DFT results

| Compound | Space group | Case | Method | Remark | Result | expt. |
|---|---|---|---|---|---|---|
| Ta₅NbC₂N₄ | Cm | - | r2SCAN | - | density of states within about 0.4 eV of the Fermi level 0.211 states/eV per atom | - |
| HfZrS₄ | - | 2D form, uniaxially strained by +2.4% along a shortest lattice vector | LDA | - | ionization energy 6.51 eV | - |
| Na₂TaNbO₆ | Pmm2 | at 12 gigapascals | HSE06@PBE | - | theoretical band gap 3.97 eV | - |
| Ti₂V₂AlN₃ | P6₃mc | - | GFN1-xTB (tight binding) | - | volume 9.4 Å³/atom | - |
| Ce₂ZrO₆ | Immm | - | PBE | - | theoretical band gap 1.91 eV | - |
| Pd₄Ga₃Si | R3 | - | PET-MAD-S 1.6 (machine-learned potential) | - | bulk modulus 139 GPa | - |
| AlN | P6₃/mmc | - | PBEsol | - | lowest optical phonon at the zone centre (negative if imaginary) 200.1 cm⁻¹; mean electronic relative permittivity 5.288 | AlN (P63mc): electronic permittivity = 4.6 |
| Pb₃Si₇ | I4̄m2 | - | r2SCAN | - | volume 25.6 Å³/atom | - |
| CsCl-type RuAl | - | -4.5% axial strain along [001] at fixed cross-section | LDA | - | lowest optical phonon at the zone centre (negative if imaginary) 345.8 cm⁻¹ | - |
| Ba₄HfZr₃O₁₂ | Im3̄m | +2% biaxial (001) strain at constant perpendicular cell length | LDA | doubtful | hole mass (harmonic mean over directions) 1.191 m_e; energy relative to the unstrained cell 14.18 meV/atom | - |
| Ti₈Mo₄CN₃ | P3̄m1 | at 16 gigapascals | r2SCAN | - | density of states within about 0.4 eV of the Fermi level 0.768 states/eV per atom | - |
| lithium niobate-type ZnGeO₃ | - | - | PBE | - | theoretical band gap 1.60 eV | - |
| Se | P3₂21 | at 4.5 gigapascals | PBEsol | - | volume 21.4 Å³/atom | Se (P21/c) at ambient pressure: volume = 29.81 Å³/atom (299 K, diffraction) |
| rutile TiO₂ | P4₂/mnm | -0.5% equibiaxial strain in (001) | LDA | - | energy relative to the unstrained cell 0.611 meV/atom; mean in-plane stress, positive in tension -2.057 GPa | - |
| YCo3B4O12 | R32 | - | PBE+U | - | largest spin moment on one atom 0.000 μB | - |
| PtZnSn₂ | P3̄m1 | - | r2SCAN | - | energy of formation -0.33 eV/atom | - |